When Ti3TaP2 (No. 107) is calculated with DFT-PBEsol, the arithmetic mean of the Voigt and Reuss shear moduli is 96.31 GPa, the VRH Young's modulus is 246.5 GPa, the elastic modulus C11 is 258.7 GPa, the elastic modulus C12 is 157.5 GPa, the elastic modulus C13 is 117.8 GPa and the elastic modulus C33 is 383.9 GPa.
We ran DFT-r2SCAN on B2 AlPd (No. 221) and found that its K_0 is 171 GPa.
We ran optB88-vdW on Li3Ag5 (No. 123) ((110) plane strained biaxially by +0.5%) and found that its V/N is 17.7 Å³/atom.
When Cu4AgRu2 (No. 160) is calculated with SevenNet-0 (machine-learned potential), the formation energy is 0.25 eV per atom.
When Be4HgTe5 (I-4m2) is calculated with PBEsol0, the theoretical bandgap is 2.57 eV.
When CO2 (No. 60) (at 1.5 GPa) is calculated with DFT (LDA), the V/N is 11.4 Å³/atom. In experiments on CO2 (Pa-3) at ambient pressure, the volume is 14.82 Å³/atom (150 K, diffraction).
We ran DFT-r2SCAN on Mn4VPtC2 (Immm) (remark: doubtful: it includes the strain energy of another functional's geometry) and found that its formation energy is 0.01 eV per atom.
We ran DFT-r2SCAN on RuSr2BaSb2O6 (No. 156) and found that its density of states within about 0.4 eV of the Fermi energy is 0.301 states/eV per atom.
We ran BEEF-vdW on Mg3BeTeS3 (No. 38) and found that its effective mass of electrons is 0.31 m0.
We ran RPA@r²SCAN on ZnGeO3 (No. 11) and found that its formation energy is -1.80 eV per atom.
When CuRh2S4 (Fd-3m) (on the lattice of CuRh2Se4) is calculated with DFT-r2SCAN, the density of states within about 0.4 eV of the Fermi energy is 0.645 states/eV per atom.
We ran PET-MAD-S 1.6 (machine-learned potential) on CuAg2PTe4 (No. 82) and found that its K_0 is 47 GPa.